Simulation summary

PBEsol predicts that TaPt [Amm2] (cell parameters taken from MoPt) has a N(E) within ~0.2 eV of EF of 0.898 states/eV per atom.
optB88-vdW gives ordered Hf0.5Ti0.5Se2 [P2/m] (under 2 GPa pressure) a N(E) within ~0.2 eV of EF of 0.233 states/eV per atom.
LDA gives CrB-type ScSi [Cmcm] a N(E) within ~0.2 eV of EF of 0.521 states/eV per atom and an avg. Fermi velocity vF of 4.266 10⁵ m/s.
MS-B86bl predicts that Y2ZrN3 [P-3m1] (under 8 GPa pressure) has a N(E) within ~0.2 eV of EF of 0.178 states/eV per atom.
mBEEF predicts that Ba2ZrTaO6 [Fm-3m] has a N(E) within ~0.2 eV of EF of 0.202 states/eV per atom.
HISS gives V5Si [R-3m] (remark: doubtful: the cells may differ in a second way, such as a distortion that only some of them made, so their differences needn't come from the stated change) a N(E) within ~0.2 eV of EF of 0.573 states/eV per atom.
AM05 gives InSbS [P21/m] (cell parameters taken from InAsS) a N(E) within ~0.2 eV of EF of 0.271 states/eV per atom.
mBEEF gives BaBe2Sb2 [I4/mmm] a N(E) within ~0.2 eV of EF of 0.041 states/eV per atom.
PBEsol predicts that SrAg2GeSi [I4mm] has a N(E) within ~0.2 eV of EF of 0.296 states/eV per atom, a polycrystalline shear modulus in the Voigt-Reuss-Hill approximation of 42.73 GPa, a VRH Young's modulus of 108.5 GPa, an elastic stiffness coefficient c11 of 137.6 GPa, an elastic stiffness coefficient c12 of 28.46 GPa and an elastic stiffness coefficient c13 of 60.46 GPa.
PBEsol predicts that L12 Fe3Ga has a N(E) within ~0.2 eV of EF of 0.562 states/eV per atom, an avg. Fermi velocity vF of 2.608 10⁵ m/s, a DOS spin polarization near EF of -0.76 % and a maximum spin magnetic moment on a single atom of 2.342 μB. Measurements on Fe3Ga (Fm-3m) find an ordered moment of 2.5 μB (for Fe).
optB88-vdW+SOC predicts that WPtNi [P4/nmm] has a N(E) within ~0.2 eV of EF of 1.130 states/eV per atom, a maximum spin magnetic moment on a single atom of 0.475 μB and a largest orbital moment magnitude on any atom of 0.035 μB.
HSE06 predicts that D03 triiron silicide (uniaxial strain ∥ [110]: -2.4%) has a N(E) within ~0.2 eV of EF of 0.241 states/eV per atom, a DOS spin polarization near EF of -1.80 % and a maximum spin magnetic moment on a single atom of 2.940 μB. When unstrained Fe3Si (D03, Fm-3m) is measured, the ordered moment is 2.3 μB (for Fe, B site, approximate, neutron diffraction).